NaSr3IrO6 (R-3c)
functional: MACE-MPA-0 (machine-learned potential)
formation energy from the elements: -2.2 eV per atom

YInGa3Al3N8 (Pm)
functional: PET-OMat-S (machine-learned potential)
formation energy from the elements: -0.8 eV per atom

GeSb$_{2}$STe$_{3}$ (R3m, No. 160), nanosheet, 1-layer-thick film
functional: AM05
remark: doubtful: it includes the strain energy of another functional's geometry
formation energy from the elements: -0.1 eV per atom

TiPt$_{2}$S$_{2}$Se$_{4}$, nanosheet
functional: PBEsol
formation energy from the elements: -0.6 eV per atom

SnHfSiO6 (P2)
functional: PBEsol
formation energy from the elements: -2.5 eV per atom

SnSi3O8 (C2)
functional: r²SCAN
formation energy from the elements: -2.6 eV per atom

Hf$_{4}$ZrC$_{5}$ (R$\bar{3}$m, No. 166)
functional: TPSS
remark: doubtful: it includes the strain energy of another functional's geometry
formation energy from the elements: -1.1 eV per atom

ZrSnS$_{2}$Se$_{2}$ (Pm, No. 6)
functional: PET-MAD-S 1.6 (machine-learned potential)
remark: doubtful: it includes the strain energy of another functional's geometry
formation energy from the elements: -1.0 eV per atom

NaLi3Cr2O8 (C2/m)
functional: PBEsol
formation energy from the elements: -2.0 eV per atom

NaLiTaNbO$_{6}$ (R3, No. 146)
functional: PBEsol
formation energy from the elements: -2.7 eV per atom

Fe3Co4 (I4mm)
functional: MACE-MPA-0 (machine-learned potential)
formation energy from the elements: 0.0 eV per atom

HfTiSi$_{2}$ (P2$_{1}$/m, No. 11)
functional: PET-MAD-S 1.6 (machine-learned potential)
formation energy from the elements: -0.8 eV per atom

wurtzite BP (P63mc)
functional: PBEsol
formation energy from the elements: -0.4 eV per atom
experimental value: BP (F-43m): formation enthalpy = -115 kJ/mol (give or take 0.024, from β-rhombohedral boron and white phosphorus, at 298 K, by fluorine combustion calorimetry)

Ru$_{2}$Cl$_{3}$Br$_{3}$ (Amm2, No. 38)
functional: rVV10
formation energy from the elements: -0.7 eV per atom

Hf$_{4}$Tl$_{2}$Sn (Cmmm, No. 65)
functional: PBEsol
formation energy from the elements: 0.0 eV per atom

Li2TaNbO6 (R3)
functional: r²SCAN
formation energy from the elements: -2.9 eV per atom

W2Si3C5 (P3m1)
functional: LDA
formation energy from the elements: 0.2 eV per atom

In$_{2}$Sc$_{3}$GaN$_{6}$ (Cm, No. 8)
functional: LDA
remark: doubtful: it includes the strain energy of another functional's geometry
formation energy from the elements: -1.2 eV per atom

Cs$_{2}$TlInF$_{6}$ (Fm$\bar{3}$m, No. 225)
functional: PBE
remark: doubtful: it includes the strain energy of another functional's geometry
formation energy from the elements: -2.5 eV per atom

ZrCd$_{2}$ (I4/mmm, No. 139)
functional: PBEsol
formation energy from the elements: -0.2 eV per atom

AlIn$_{5}$P$_{2}$As$_{3}$Sb (P1, No. 1)
functional: PBE
formation energy from the elements: -0.2 eV per atom

ReSTe (P6$_{3}$mc, No. 186), nanosheet, 1-layer-thick film
functional: PBE+rVV10L
formation energy from the elements: 0.0 eV per atom

Ti$_{3}$GeS$_{4}$Se$_{4}$, nanosheet
functional: PBEsol
formation energy from the elements: -1.0 eV per atom

AlGaN2 (Pmn21)
functional: PBE
formation energy from the elements: -0.9 eV per atom

CaZnCu4 (P-6m2)
functional: MACE-MPA-0 (machine-learned potential)
formation energy from the elements: -0.2 eV per atom

AlVSe$_{2}$Te$_{2}$ (Pm, No. 6)
functional: vdW-DF-C09
remark: doubtful: it includes the strain energy of another functional's geometry
formation energy from the elements: -0.5 eV per atom

Ag4SeSO8 (F222)
functional: LDA
remark: doubtful: it includes the strain energy of another functional's geometry
formation energy from the elements: -0.8 eV per atom

NaIn (Fd$\bar{3}$m, No. 227)
functional: PBE
formation energy from the elements: -0.2 eV per atom

Si$_{3}$CSn$_{2}$ (Imm2, No. 44)
functional: vdW-DF-cx
remark: doubtful: it includes the strain energy of another functional's geometry
formation energy from the elements: 0.5 eV per atom

Y$_{4}$C$_{4}$I$_{3}$Br, nanosheet
functional: r²SCAN
remark: doubtful: it includes the strain energy of another functional's geometry
formation energy from the elements: -1.2 eV per atom

TiSiC2 (P3m1)
functional: revPBE
remark: doubtful: it includes the strain energy of another functional's geometry
formation energy from the elements: -0.2 eV per atom

Li2TiF6 (P42/mnm)
functional: SevenNet-l3i5 (machine-learned potential)
formation energy from the elements: -3.3 eV per atom